Calculated properties

ordered AlP0.5As0.5 [R3m] / PBE / calculated band gap 1.4 eV
MgN8Si4Zn3 [P1] / PBEsol / calculated band gap 3.4 eV
spinel MnO4Rh2 / r²SCAN (remark: not the ground state) / calculated band gap 1.3 eV
Cd2MgS4Zn [I-4] / PBEsol / calculated band gap 1.8 eV
Pb4SnSe5 [R-3m], (11-20) surface, 6.6 Å film / r²SCAN (remark: doubtful: the gap is so narrow that the bands may be crossed or inverted) / calculated band gap 0.1 eV
(11-20) ordered In0.5Ga0.5Te surface [R-3m], 8.4 Å thick layer / PBEsol / calculated band gap 0.0 eV
NbZn2Zr [Cmm2] / PBE / calculated band gap 0.0 eV
ordered Si1.5Ge0.5C [I-4m2] / PBEsol / calculated band gap 0.0 eV
(11-20) As2GaIn2Sb surface [P3m1], 4.4 Å thick layer / HSEsol / calculated band gap 1.9 eV
(110) AgCuZn2 surface [P4/mmm], 8.5 Å thick layer / WC / calculated band gap 0.0 eV
Al2GaInSb4 [Cm] / PBE (remark: doubtful: the gap is so narrow that the bands may be crossed or inverted) / calculated band gap 0.1 eV
(110) zinc-blende aluminium nitride surface, 6.2 Å thick layer / HSE06@PBE / calculated band gap 3.8 eV; vs expt.: bulk AlN (zinc blende, F-43m): band gap = 5.34 eV (indirect)
(110) zinc-blende ZnTe surface, 6.4 Å thick layer / LDA / calculated band gap 1.3 eV; vs expt.: bulk ZnTe (F-43m): band gap = 2.39 eV (2 K)
titania [Pnma] / RPBE / calculated band gap 3.0 eV; vs expt.: TiO2 (tetragonal): band gap = 3.05 eV
(001) monoclinic hafnium dioxide surface [P21/c], 5.2 Å thick layer / HSE06@PBE / calculated band gap 6.0 eV; vs expt.: bulk HfO2 (monoclinic, P21/c): band gap = 5.7 eV
CuPt-ordered Ga2PAs [R3m] / PW91 / calculated band gap 1.0 eV; vs expt.: GaP0.5As0.5 (alloy, F-43m): band gap = 2.05 eV